Computed values

## A15 Cr3Si, -3.6% biaxial strain in (001), no Poisson relaxation
PBEsol results
remark: without LO-TO splitting
highest Γ-point phonon frequency: 499 cm⁻¹

## Sc2ZnAl3 (space group R-3m), +1.5% biaxial strain in (0001), no Poisson relaxation
PBEsol results
remark: without LO-TO splitting
highest Γ-point phonon frequency: 425 cm⁻¹

## LiTlHfF6 (space group P312)
r²SCAN results
calculated E_gap: 5.94 eV

## Ag2CoAl3 (space group P4/mmm)
HSE06 results
incompressibility: 116 GPa

## Zr2Sn (space group P63/mmc)
HISS results
frequency of the lowest Γ-point optical mode (negative values denote imaginary frequencies): 92.04 cm⁻¹

## YNbP2 (space group R-3m)
r2SCAN+SOC results
V/N: 19.0 Å³/atom

## KCd2AlS4 (space group I-42m)
AK13 results
mean high-frequency relative permittivity: 4.157
long-wavelength index of refraction (isotropic average): 2.039

## Ag2CuIn (space group Pmmm)
HSE06 results
V/N: 17.3 Å³/atom

## TiCrC2 (space group R3m)
r2SCAN+rVV10 results
heat of formation: -0.40 eV atom⁻¹

## Ba2SnPbO6 (space group Fm-3m)
r²SCAN results
V/N: 14.9 Å³/atom

## Ag3AuSe2 (space group R32), under uniaxial strain of -2% in the [11-20] direction
PET-MAD-S 1.6 (machine-learned potential) results
V/N: 22.4 Å³/atom
experiment: unstrained Ag3AuSe2 (I4132): volume = 20.62 Å³/atom (diffraction)

## Sr2AlAsO6 (space group Fm-3m), under uniaxial strain of +2% in the [111] direction
r2SCAN+D3(BJ)-ATM results
frequency of the lowest Γ-point optical mode (negative values denote imaginary frequencies): 117.0 cm⁻¹
mean high-frequency relative permittivity: 3.818
long-wavelength index of refraction (isotropic average): 1.954
linear birefringence (e-ray index minus o-ray index): 0.007

## SnPbGe4S2Te4 (space group Cm), biaxial ε∥ = +3%, (001) plane
HSE06 results
calculated minimum direct band gap: 0.914 eV
E_strain: 7.501 meV/atom
average in-plane stress (tensile positive): 1.401 GPa

## Ag2Sc4BiAsSe4 (space group C222)
r²SCAN results
electron effective mass: 1.12 m_0

## TiMoSi4 (space group C2/m)
PBEsol results
heat of formation: -0.56 eV atom⁻¹

## TiCrMo (space group Imma)
PBEsol results
frequency of the lowest Γ-point optical mode (negative values denote imaginary frequencies): 163.9 cm⁻¹